DFT results

r2SCAN0 gives Ir incorporated on the Nb sublattice (Ir_Nb) in ilmenite LN (1 in 8) a calculated gap between filled and empty levels of 2.709 eV, a net spin moment of the cell of 2 μB and a largest spin moment on one atom of 1.050 μB.
DFT-r2SCAN predicts that double perovskite La2NiTiO6 has a volume of 12 Å³/atom.
optPBE-vdW predicts that Ir2SnB2 [I4/mmm] has a density of states within about 0.4 eV of the Fermi level of 0.334 states/eV per atom.
DFT (LDA) gives orthorhombic HfTe3Se [Ama2] a density of states within about 0.4 eV of the Fermi level of 0.249 states/eV per atom.
BEEF-vdW predicts that tetragonal La6Sn3O2 [I4/mmm] (remark: doubtful: it includes the strain energy of another functional's geometry) has a formation energy of -1.5 eV/atom.
DFT-r2SCAN predicts that hexagonal In (indium metal) [P6_3/m] has a volume of 28 Å³/atom. In the lab, In (I4/mmm) shows a volume of 26.14 Å³/atom (diffraction).
DFT-r2SCAN predicts that Fe incorporated on the vanadium sublattice (Fe_V) (6-fold site) in rhombohedral V7Ni6 [R-3m] (1 in 28) has a density of states within about 0.4 eV of the Fermi level of 1.169 states/eV per atom.
vdW-DF-cx gives Mg4Pt4ZnIn3 [P-43m] a density of states within about 0.4 eV of the Fermi level of 0.414 states/eV per atom.
DFT-r2SCAN predicts that a neutral vacant S site (Va_S) in monoclinic AuAlS2 [P2/c] (32-atom cell) has a mean outward shift of the defect site's first shell of neighbours of -0.517 Å and a largest shift of a host atom of 2.038 Å.
M06-SX predicts that tetragonal Ag2TeI4 [I4/m] has a calculated widest gap near the Fermi level of 2.822 eV and a calculated gap between filled and empty levels of 2.822 eV.
MACE-MPA-0 (machine-learned potential) gives Zn substituting for Ag in La5AgSn2 [I4/mmm] (1 in 4) a substitution energy of 0.0 eV.
DFT-r2SCAN gives a (100) film of CsBi2F7 (about 7 Å thick (on the ordered crystal's own axes), with Cl for the outermost F) an ionization potential of 7.5 eV.
HSE03 gives orthorhombic CaPdAs2(001) [Cmcm] (9.3 Å film) a density of states within about 0.2 eV of the Fermi level of 0.464 states/eV per atom.
DFT-r2SCAN predicts that Ag substituting for Ir in L12 TaIr3 [Pm-3m] (1 in 24) has a lattice constant a of 3.905 Å, a mean distance from the doped site to its 12 nearest neighbours of 2.793 Å and a change in volume per atom of 0.496 %.
DFT-HSE06 predicts that a neutral Li interstitial (Li_i) in rhombohedral MgBiO3 [R-3] (70-atom cell, from the pure elements) (remark: doubtful: it includes the strain energy of another functional's geometry) has a formation energy of -1.4 eV.
DFT-r2SCAN predicts that Be substituting for Ni (14-fold site) in Ti3Ni4 [R-3] (1 in 16) has a density of states within about 0.4 eV of the Fermi level of 0.773 states/eV per atom.
DFT-HSE06 gives hexagonal YNi6Ge6(10-11) [P6/mmm] (3.8 Å film) a density of states within about 0.2 eV of the Fermi level of 0.476 states/eV per atom.
r2SCAN+SOC predicts that cubic ordered Si0.5Sn0.5 [I2_13] has a density of states within about 0.2 eV of the Fermi level of 0.340 states/eV per atom.
WC predicts that Cd2SeS [P-4m2] (remark: doubtful: it includes the strain energy of another functional's geometry) has an energy of mixing from CdS and CdSe in the F-43m structure of 5.629 meV/atom.
DFT-r2SCAN predicts that tetragonal TiRh4Zn2Ge [P4/mmm] has a lattice constant a of 4.214 Å and a lattice constant c of 6.126 Å.
DFT-PBEsol predicts that tetragonal Ba2Sr2SO3 [I4/mmm] has a mean electronic relative permittivity of 4.464 and a long-wavelength refractive index (mean over directions) of 2.113.
DFT-HSE06 gives orthorhombic Mg3S2Se [Immm] a calculated widest gap near the Fermi level of 3.220 eV and a calculated gap between filled and empty levels of 3.220 eV.
HISS predicts that tetragonal MgFe4Sn6(001) [I-42m] (9.5 Å film) has a magnetic moment of 1.0 μB/atom.
r2SCAN+rVV10 gives double perovskite La2FeCoO6 [R-3] (remark: doubtful) an electron effective mass of 1.05 m_e.